* Ti2RuSi2 [Immm], +1.6% biaxial strain in the (001) plane: PET-OMat-S (machine-learned potential) atomic volume 15.2 Å³ per atom
* half-Heusler NbCoGe: GGA-PBEsol atomic volume 15.0 Å³ per atom
* InGa<sub>3</sub>N<sub>3</sub>Sb [Pm]: PET-OMat-S (machine-learned potential) atomic volume 18.6 Å³ per atom
* Nb<sub>7</sub>Au [P4/mmm], external pressure of 16 GPa: rev-vdW-DF2 atomic volume 16.7 Å³ per atom
* Nb<sub>2</sub>AlSb<sub>3</sub> [P-4m2]: GGA-PBEsol atomic volume 20.0 Å³ per atom
* ScAl2N3 [I-4m2], +1% uniaxial strain along [001]: BEEF-vdW atomic volume 12.0 Å³ per atom
* Ga<sub>3</sub>AlP<sub>2</sub>Sb<sub>2</sub> [Pmm2]: MACE-MPA-0 (machine-learned potential) atomic volume 24.9 Å³ per atom
* Zr<sub>2</sub>SiGeO<sub>8</sub> [I-4m2], +1% isotropic strain within the (110) plane: rigid-ion Morse (force field) atomic volume 11.5 Å³ per atom
* AgCu<sub>5</sub> [P4/mmm]: PET-OMAD-S (machine-learned potential) atomic volume 12.3 Å³ per atom
* In5SnSb3Te [P1]: r²SCAN atomic volume 35.8 Å³ per atom
* NaMgAs [P-6m2]: r²SCAN atomic volume 25.7 Å³ per atom; vs measured: NaMgAs (P4/nmm): volume 23.26 Å³/atom (diffraction)
* TaRuIrCu [Pmmm]: LAK atomic volume 14.7 Å³ per atom
* TaV2S5Se [P3m1]: LDA (remark: doubtful) atomic volume 16.9 Å³ per atom
* WSTe [P-3m1]: r2SCAN+rVV10 atomic volume 21.7 Å³ per atom
* CaIn<sub>3</sub>Zn [I4mm]: SevenNet-0 (machine-learned potential) atomic volume 25.9 Å³ per atom
* FeGaGe [F-43m]: vdW-DF-cx atomic volume 15.0 Å³ per atom
* GeSbO2I [I4mm]: revTPSS atomic volume 18.8 Å³ per atom
* Ca2Au2PSb [P3m1], at 1 GPa: r²SCAN atomic volume 22.9 Å³ per atom
* SrAuAl<sub>3</sub> [I4mm]: r²SCAN atomic volume 21.4 Å³ per atom
* GaB<sub>2</sub>NAs<sub>2</sub> [P3m1], external pressure of 6 GPa: MS0 atomic volume 12.6 Å³ per atom
* Pb<sub>3</sub>SnSe<sub>4</sub> [R-3m], -2% isotropic strain within the (0001) plane: HISS atomic volume 28.0 Å³ per atom
* ZrNb<sub>3</sub>Al<sub>2</sub>C<sub>2</sub> [P3m1]: optB88-vdW atomic volume 15.3 Å³ per atom
* Zr<sub>5</sub>TiZn<sub>2</sub>In<sub>4</sub> [I4/mmm]: PET-OMat-S (machine-learned potential) atomic volume 20.5 Å³ per atom
* Cs<sub>3</sub>Ga<sub>3</sub>SbAs<sub>2</sub>H<sub>3</sub> [R3]: GGA-PBEsol atomic volume 24.9 Å³ per atom
* K<sub>2</sub>SnTaO<sub>6</sub> [Fm-3m]: LDA atomic volume 12.8 Å³ per atom
* Sc<sub>3</sub>AlN<sub>4</sub> [Pm-3m], -2.25% uniaxial deformation along [001]: r²SCAN atomic volume 10.7 Å³ per atom
* ZnV2O6 [Amm2], -1% biaxial strain in the (001) plane: WC atomic volume 14.7 Å³ per atom; vs measured: unstrained ZnV2O6 (C2): volume 11.07 Å³/atom (diffraction)
* Hf<sub>2</sub>LiGa [Fm-3m]: vdW-DF3-opt2 atomic volume 17.4 Å³ per atom
* β-NiMn: HSE atomic volume 13.0 Å³ per atom; vs measured: volume 13.23 Å³/atom (diffraction)
* ZrTi<sub>2</sub>S<sub>2</sub>Se<sub>4</sub> [P3m1]: r2SCAN+D3(BJ) atomic volume 22.2 Å³ per atom
* Pb2AcNaSe2S2 [Imm2]: MACE-MPA-0 (machine-learned potential) atomic volume 28.6 Å³ per atom
* BaHgSe<sub>2</sub> [Amm2], +1% uniaxial deformation along [100]: PET-MAD-S 1.6 (machine-learned potential) atomic volume 32.2 Å³ per atom; vs measured: unstrained BaHgSe2 (Pmc21): volume 30.76 Å³/atom (153 K, diffraction)